Computed values

When VRu2Si in Fm-3m (at 10 GPa) is calculated with SevenNet-0 (machine-learned potential) (remark: not the ground state), the cell volume per atom is 12.7 Å³ per atom.

Experimentally, BaSe (Fm-3m) has a volume of 35.94 Å³/atom (diffraction). When rock-salt BaSe is calculated with r2SCAN, the cell volume per atom is 36.7 Å³ per atom.

When MgHfN2 in R-3m (at 5 GPa) is calculated with HSE06, the cell volume per atom is 10.8 Å³ per atom.

We ran MACE-MPA-0 (machine-learned potential) on Ba₂Bi₂O₂S₃ in C2/m and found that its cell volume per atom is 25.8 Å³ per atom.